We ran r2SCAN on the (107) surface of V2Mn5Co2Al3 (I-4m2) and found that its surface energy γ is 2.28 J/m2. When hexagonal HfTi₂B₆ (P6/mmm) (spin-orbit: if heavy) is calculated with Ziman's formula (on r2SCAN's electron-phonon coupling, with PBEsol's spin-orbit correction), the (1/ρ)(dρ/dT) of the phonon-limited resistivity at 300 K in r2SCAN with any SOC correction is 0.539 % per K. We ran r2SCAN on tetragonal Sc₄ZrN₄ (I4/m) and found that its volume per atom is 12.9 Å3/atom. When Cs2Cd2InAlTe6 (C2/c) is calculated with r2SCAN, the magnetic moment per atom is 0.00 μB per atom. When orthorhombic NaMgCl₃ (Pnma) is calculated with r2SCAN, the G is 20 GPa and the modulus of elasticity in tension is 51 GPa. We ran r2SCAN on the (001) surface of tetragonal Lu₂ZrN₃ (I4/mmm) and found that its work function Φ is 1.64 eV. We ran r2SCAN+U+rVV10 on cubic CuTaCOF₆ (P2₁3) and found that its E_f is -2.50 eV per atom. We ran phonons alone in PBEsol, at 300 K on trigonal Li₂Rh₃As (P3̄m1) and found that its electron MFP at 300 K is 13.5 nm. We ran PBEsol on monoclinic Ho₃NbO₇ (P2₁/c) and found that its incompressibility is 128 GPa. We ran AMSET without the carriers' screening of phonons (r2SCAN's bands fitted to HSE06's, with spin-orbit coupling) on CsCuO (Pnma) (temperature: 600, bands: hse06, carriers: holes, doping: 19) and found that its thermoelectric power from AMSET for 10¹⁹ holes/cm³ at 600 K is 495 μV K⁻¹, its maximum p-type power factor at 600 K from AMSET is 5.0 μW/(cm K²), its AMSET best-axis power factor S²σ at optimal hole doping at 600 K is 15.4 μW/(cm K²), its AMSET p-type PF_best/PF_worst at 600 K and the optimal doping for the best axis is 1000 and its ZT_max (p-type, T = 600 K, κ_ph assumed) is 0.23. When the (0001) surface of LaBi2Te4I (R3m) is calculated with r2SCAN+rVV10, the surface energy γ is 0.14 J/m2. When cubic SrGaO₃ (Pm3̄m) is calculated with r2SCAN, quasi-harmonic to first order, the mean linear thermal expansion coefficient at 300 K from r2SCAN is 12.4 ppm/°C, the mean α_L (r²SCAN, 300–1000 K) is 13.9 ppm/°C, the average Grüneisen parameter at 300 K (r2SCAN) is 1.82 and the (∂P/∂T)_V at 300 K (r2SCAN) is 5.48 MPa/K. When MgMo2O7 (P21/c) is calculated with r2SCAN+U, the ρ_calc is 3.44 g/cm3 and the energy above the convex hull of competing phases is 8 meV atom⁻¹. We ran r2SCAN on tetragonal MgZnGe₂As₄ (I4̄) and found that its incompressibility is 64 GPa. We ran HSE06 on monoclinic BaSr₅O₆ (C2/m) and found that its calculated smallest direct gap is 4.44 eV. When hexagonal Lu₃HfPt₄Sn₄ (P6̄2m) is calculated with r2SCAN, the incompressibility is 130 GPa. When the (202̄5) surface of rhombohedral SnBi₂Sb₂ (R3̄m) is calculated with r2SCAN+rVV10, the work function Φ is 4.64 eV. When orthorhombic SrCu₁₀O₆ (Aea2) is calculated with r2SCAN+U, the calculated band gap E_g is 1.33 eV. We ran HSE06 on rhombohedral GaAlO₃ (R3c) (temperature: 300) and found that its BTE-calculated κ_latt in the direction of easiest heat flow at 300 K (DFT-HSE06) is 18.71 W/m-K, its isotopically pure mean κ_L at 300 K (HSE06, BTE) is 16.79 W/m-K, its four-phonon scattering fraction for heat-carrying phonons at 300 K (BTE, HSE06) is 3.3 %, its Λ_50 at 300 K (phonon BTE, HSE06) is 81.0 nm, its phonon thermal conductivity along a at 300 K from the BTE with HSE06 force constants is 15.64 W/m-K and its HSE06-BTE κ_l ∥ b at 300 K is 15.64 W/m-K. When the (001) surface of orthorhombic Pb₃La₂Sn₃S₁₂ (Pmc2₁) is calculated with r2SCAN+rVV10, the surface energy γ is 0.64 J/m2. We ran PBEsol on Ta2Nb4InSn (Pmmm) and found that its ρ_calc is 11.02 g/cm3, its energy above the convex hull of competing phases is 59 meV atom⁻¹ and its DOS(E_F) is 1.28 per eV per atom. We ran r2SCAN+U on Ni2In2O7 (Fd-3m) (temperature: 300, grain: 50) and found that its lattice thermal conductivity along the c axis at 300 K (BTE, r2SCAN+U) is 7.41 W/m-K and its fraction of bulk lattice thermal conductivity retained at a grain size of 50 nm (300 K, r2SCAN+U) is 53 %. When LuAg4 (I4/m) is calculated with r2SCAN, the volume per atom is 18.6 Å3/atom. In the lab, it shows a volume of 18.50 Å³/atom (diffraction). We ran r2SCAN on orthorhombic LuAlGeO₅ (Pbam) and found that its magnetic moment per atom is 0.00 μB per atom. When rhombohedral Ba₄ScCrW₂O₁₂ (R3̄m) is calculated with SCAN, the E_f is -2.98 eV per atom. When monoclinic Hg₂Ni₃O₈ (C2/m) (temperature: 600, bands: hse06, carriers: holes, doping: 19) is calculated with AMSET without the carriers' screening of phonons (r2SCAN's bands fitted to HSE06's, with spin-orbit coupling), the thermoelectric power from AMSET for 10¹⁹ holes/cm³ at 600 K is 546 μV K⁻¹, the maximum p-type power factor at 600 K from AMSET is 8.7 μW/(cm K²), the AMSET best-axis power factor S²σ at optimal hole doping at 600 K is 13.1 μW/(cm K²), the AMSET p-type PF_best/PF_worst at 600 K and the optimal doping for the best axis is 8.3 and the ZT_max (p-type, T = 600 K, κ_ph assumed) is 0.43. We ran PBEsol on Mo₂GaC MAX phase (P6₃/mmc) and found that its magnetic moment per atom is 0.00 μB per atom. We ran r2SCAN on orthorhombic ordered Hg₀.₅Zn₀.₅Te (Pna2₁) and found that its aa component of the lattice thermal conductivity tensor at 300 K (BTE with r2SCAN force constants) is 0.77 W/m-K, its b-axis lattice thermal conductivity at 300 K from the Boltzmann transport equation with r2SCAN is 0.89 W/m-K, its r2SCAN BTE lattice thermal conductivity along c at 300 K is 1.02 W/m-K, its κ-weighted median phonon MFP (r2SCAN, BTE, 300 K) is 53.7 nm, its isotope-pure κ_ph at T = 300 K, averaged over directions (BTE, r2SCAN) is 0.90 W/m-K and its four-phonon scattering fraction for heat-carrying modes at 300 K from the Boltzmann transport equation with r2SCAN is 24.5 %. When orthorhombic CuHg₃GaTe₅ (C222₁) (temperature: 300) is calculated with r2SCAN+rVV10, the r2SCAN+rVV10 four-phonon scattering fraction for heat-carrying modes at 300 K is 36 % and the κ-weighted median phonon MFP (r2SCAN, BTE, 300 K) is 6.9 nm. We ran r2SCAN with the gap of HSE06, with independent particles on tetragonal Mg₂ZnN₂ (I4/mmm) and found that its extinction coefficient k of the film at 193 nm is 1.09 and its real part of the film's complex refractive index at 193 nm is 2.29. When trigonal TlAlW₂O₈ (P3̄m1) is calculated with r2SCAN+rVV10, the E_f is -2.36 eV per atom. We ran HSE06 on orthorhombic CuAlCr₂Rh₂S₈ (Imm2) and found that its calculated smallest direct gap is 1.69 eV.